{"formula": "Na3Mn2BiO6", "sg": "C2", "case": "(001)-plane biaxial strain: +2.25%", "xc": "EV93", "net magnetic moment μ [Bohr magnetons per atom]": 0.00}
{"formula": "Fe2IrZn", "sg": "Cmmm", "case": "↑↑↓ spin order", "xc": "PBEsol", "net magnetic moment μ [Bohr magnetons per atom]": 0.40}
{"formula": "GdCo2Ge2", "sg": "I4/mmm", "case": "under +3% shear between [001] and [100]", "xc": "PBEsol", "net magnetic moment μ [Bohr magnetons per atom]": 0.00}
{"formula": "MnFe2Ni", "sg": "P4/mmm", "case": "biaxially strained by +1.6% in the (001) plane, cell otherwise fixed", "xc": "PBEsol", "remark": "doubtful", "net magnetic moment μ [Bohr magnetons per atom]": 0.76}
{"formula": "CdVO3", "sg": "I4/mcm", "xc": "PBEsol", "net magnetic moment μ [Bohr magnetons per atom]": 0.03, "experimental value": "CdVO3 (Pnma): net moment 0.2 μB/atom (roughly, at 2 K, by SQUID magnetometry, on a polycrystal)"}
{"formula": "NpS2", "sg": "P4/nmm", "xc": "HISS", "net magnetic moment μ [Bohr magnetons per atom]": 1.30}
{"formula": "RuTi2O6", "sg": "P312", "xc": "mBEEF", "net magnetic moment μ [Bohr magnetons per atom]": 0.22}
{"formula": "Ti2FeNi9", "sg": "P4/mmm", "xc": "PBEsol+SOC", "net magnetic moment μ [Bohr magnetons per atom]": 0.39}